Calculated properties

rSCAN predicts that Rb2PtC2 [P-3m1] has a heat of formation of -0.17 eV atom⁻¹. DFT (r2SCAN) predicts that SrCoO6Br [P312] (+0.5% uniaxial deformation along [0001]) has a ⟨ε⊥⟩ of -0.087 %. DFT (PBEsol) predicts that WPtHg [P4/nmm] (on the lattice of WPtAg) has an average DOS within approximately ±0.2 eV of the Fermi level of 0.484 states/eV per atom. optB86b-vdW predicts that In2AlAsSb2 [P3m1] (remark: doubtful: it includes the strain energy of another functional's geometry) has a heat of formation of -0.13 eV atom⁻¹. DFT-LDA gives CaIn2Te4 [I4/m] a cell volume per atom of 33.4 A^3/atom. hybrid DFT (HSE06) gives Sr3PbTe4 [P4/mmm] a calculated electronic band gap of 1.85 eV. DFT (r2SCAN) predicts that SiO2 [P21/c] (-1.6% biaxial strain in the (001) plane) has a cell volume per atom of 14.1 A^3/atom. In the lab, unstrained SiO2 (P3221) shows a volume of 12.54 Å³/atom (diffraction). DFT (r2SCAN) predicts that CdIr2Sn2 [P-3m1] (+2% biaxial strain in the (0001) plane) has a strain along the (0001) plane normal of -1.796 %. r2SCANh+SOC predicts that AgAlSeS [I212121] has a mixing energy relative to AgAlSe2 and AgAlS2 in the I-42d structure of 4.765 meV/atom. DFT (r2SCAN) predicts that HfRh6Ga [P4/mmm] has an ab-plane electron-phonon resistivity at 300 K of 25.92 μΩ cm, a phonon contribution to the c-axis resistivity at 300 K of 24.61 μΩ cm, an electron-phonon coupling constant λ of 0.384 and an electron MFP at 300 K of 4.681 nm. hybrid DFT (HSE06) predicts that gray tin (Sn) (-3% uniaxial deformation along [110]) (remark: doubtful) has a calculated direct band gap of 0.382 eV. As measured, unstrained Sn (α (gray tin), Fd-3m) has a band gap of 0.0 eV (zero-gap). PBEsol+DMFT predicts that CoPt3O6 [Cmmm] (at 8 GPa) (remark: not the ground state) has a maximum long-time d-shell magnetic moment in the paramagnetic phase of 2.899 μB and a max. instantaneous d moment of 2.919 μB. MACE-MPA-0 (machine-learned potential) gives Ag2ZnSiS2TeSe [P1] a cell volume per atom of 24.4 A^3/atom. DFT (r2SCAN) gives Co2In3 [P-3m1] a net spin moment of 0.43 μB/atom. DFT-LDA gives Li3GaI4 [I4/mmm] an incompressibility of 25 GPa. r2SCAN+D3(BJ) predicts that Fr2RhF5 [P4/mmm] (-3% biaxial strain in the (001) plane) has a calculated electronic band gap of 0.53 eV. DFT (PBEsol) predicts that Ta2VMo3 [P4/mmm] has a C33 of 411.7 GPa, a C44 of 52.78 GPa, a direction-averaged Drude plasma frequency of 7.748 eV, an unscreened plasma energy in the basal plane of 7.958 eV, a Drude ħω_p (c-axis component) of 7.309 eV and a ρ0λ averaged over transport directions of 6.734 10⁻¹⁶ Ω m². DFT (r2SCAN) gives Mn2B2Si [Cmmm] (-2.4% biaxial strain in the (001) plane) (remark: without LO-TO splitting) a highest-frequency Γ mode without LO–TO splitting of 1031 cm^-1. PET-OMat-S (machine-learned potential) gives ordered Mg0.75Zn0.25O [Pmm2] (at 16 GPa) a cell volume per atom of 10.4 A^3/atom. hybrid DFT (HSE06) predicts that ordered Si0.5Sn0.5 [P63mc] has a lowest ω_opt(Γ) (< 0 if imaginary) of 30.94 cm^-1. DFT-LDA predicts that half-Heusler HfCoBi [F-43m] has a VRH shear modulus G of 77.50 GPa, a VRH Young's modulus of 198.3 GPa, a C11 of 285.0 GPa, a C12 of 82.36 GPa and a C44 of 64.71 GPa. MACE-MPA-0 (machine-learned potential) predicts that Co2ZnSi2 [P4/mbm] has a lowest ω_opt(Γ) (< 0 if imaginary) of 18.42 cm^-1. Tersoff (force field) predicts that BeO [I4/m] (+1.5% biaxial strain in the (001) plane) has a cell volume per atom of 9.5 A^3/atom. Experimentally, unstrained BeO (P63mc) has a volume of 6.90 Å³/atom (diffraction). DFT (r2SCAN) gives Si2CGe [P63mc] a lattice parameter a of 3.459 angstrom, a cell parameter along the c axis of 11.76 angstrom, a crystal density of 3.838 g/cm³ and a mean nearest-neighbor separation of 2.041 angstrom. DFT (PBEsol) predicts that B2AlP2As [I-4m2] has a C13 of 74.32 GPa, a C33 of 247.8 GPa, a C44 of 99.28 GPa, a Poisson's ratio νH in the Hill approximation of 0.211, an empirical Vickers hardness estimate of 13.35 GPa and a longitudinal sound velocity vl (polycrystalline) of 8.397 km/s. DFT (r2SCAN) predicts that ordered Ba0.5Ca0.5 [Fd-3m] (in the unit cell of BaSr) (remark: doubtful) has an electron MFP at 300 K of 9.744 nm. DFT (r2SCAN) predicts that ordered Sn0.1Ge0.9 [Imm2] has a cell volume per atom of 24.0 A^3/atom. mBEEF gives chalcopyrite ZnGeAs2 a heat of formation of -0.22 eV atom⁻¹. Measurements on ZnGeAs2 (I-42d) find a formation enthalpy of -73.2 kJ/mol. rSCAN gives ordered Zr0.5Hf0.5N [Pmmn] (in the unit cell of ZrTiN2) an average DOS within approximately ±0.2 eV of the Fermi level of 0.275 states/eV per atom. DFT (PBEsol) predicts that SiC [P42/mnm] (-3% uniaxial strain along [100]) (remark: without LO-TO splitting) has a highest-frequency Γ mode without LO–TO splitting of 916 cm^-1. Experimentally, unstrained SiC (3C (zinc blende), F-43m) has a highest zone-centre phonon of 797.5 cm⁻¹ (292 K, FTIR reflectance). DFT (PBEsol) predicts that LiZrBi [P4/nmm] (on the lattice of ScZrBi) has a mean nearest-neighbor separation of 3.006 angstrom and a mean distance between the lithium site and the 5 closest atoms of 3.028 angstrom. DFT (PBEsol) gives Nb3AlC [Pm-3m] an incompressibility of 201 GPa.